Calculated properties

We ran RPBE on BiNiO3 (P4mm) and found that its calculated band gap is 0.00 eV. Measurements on BiNiO3 (triclinic distorted perovskite, P-1) find a band gap of 1.1 eV (powder, soft X-ray emission and absorption).
When ordered Ge0.5Si0.5O2 (P21/c, monoclinic) is calculated with PBE0+D3(BJ), the calculated band gap is 4.81 eV.
When TiRuO3 (R3c, rhombohedral) (5 GPa) is calculated with DFT-r2SCAN, the calculated band gap is 0.47 eV.
We ran PBE0@PBE on B2 cesium iodide (8 GPa) and found that its calculated band gap is 5.22 eV. Measurements on CsI (Pm-3m) at ambient pressure find a band gap of 6.2 eV.
We ran GW (G0W0 from PBEsol) on calcium stannate (Pm-3m, cubic) (at the lattice parameters of CaTiO3) and found that its calculated band gap is 5.72 eV. Experiment gives unstrained CaSnO3 (orthorhombic perovskite) a band gap of 4.4 eV.
We ran DFT-r2SCAN on Hf4CN2 (I-4m2, tetragonal) (uniaxially strained by -2.25% along [110], zero transverse strain) and found that its calculated band gap is 0.00 eV.
We ran WC on zinc germanium nitride (R3m, rhombohedral) (ε_biax = -0.8% in the (0001) plane) and found that its calculated band gap is 0.00 eV. Measurements on unstrained ZnGeN2 (Pna21) find a band gap of 3.4 eV (photoluminescence).
We ran DFT-r2SCAN on GaP (R-3m) (+1% biaxial strain in the (11-20) plane) and found that its calculated band gap is 0.91 eV. As measured, unstrained GaP (sphalerite, F-43m) has a band gap of 2.24 eV (298 K).
When tetragonal PbTiO3 (P4mm) is calculated with B3LYP, the calculated band gap is 3.15 eV.
When ZrWO5 (Pm, monoclinic) is calculated with DFT-PBEsol, the calculated band gap is 0.55 eV.
We ran rVV10 on Ge2Au2Te5 (P-3m1, trigonal) (P-3m1-type order, 14% pairs of dissimilar atoms) and found that its calculated band gap is 0.00 eV.
When ZnCdCuO3 (P4mm, tetragonal) is calculated with DFT (LDA), the calculated band gap is 0.00 eV.
When TiNi2Cu (Fm-3m, cubic) is calculated with MS2, the calculated band gap is 0.00 eV.
We ran GFN1-xTB (tight binding) on Ti2Pt3Se10 (P-3m1) (-1.2% biaxial strain in the (0001) plane) and found that its calculated band gap is 0.00 eV.
When AgCuF4 (P21/c, monoclinic) is calculated with PBE+D3(BJ), the calculated band gap is 0.00 eV.
When In2CTe (R3m, rhombohedral) ([0001] axis strained uniaxially by -0.75%) is calculated with DFT (LDA), the calculated band gap is 0.00 eV.
When MgZn2O3 (Cmc21) is calculated with HSE06@PBE, the calculated band gap is 3.45 eV. Measurements on MgZn2O3 (alloy, P63mc) find a band gap of 3.99 eV (film, optical transmission).
We ran LAK on ordered Sn0.5Ge0.5 (Imm2, orthorhombic) ([010] axis strained uniaxially by +2.4%) and found that its calculated band gap is 0.00 eV.
When GeScInTe4 (I-4m2, tetragonal) is calculated with DFT-PBE, the calculated band gap is 0.00 eV.
We ran DFT-r2SCAN on ZrW3C4 (R-3m, rhombohedral) and found that its calculated band gap is 0.00 eV.
We ran DFT (LDA) on Ag3Cu2NiSn2 (Pmm2, orthorhombic) (ε_biax = -1.5% in the (010) plane) and found that its calculated band gap is 0.00 eV.
We ran PBE0 on rutile titanium dioxide and found that its calculated band gap is 4.02 eV. Experimentally, it has a band gap of 3.0 eV (rutile, direct).
We ran PBEsol0 on scandium niobate (I-4m2, tetragonal) and found that its calculated band gap is 4.20 eV. Experiment gives ScNbO4 (monoclinic wolframite-type, P2/c) a band gap of 4.8 eV (powder, UV-vis diffuse reflectance).
We ran mBJ on Pb2ZrTiO6 (P4/mmm) and found that its calculated band gap is 2.95 eV.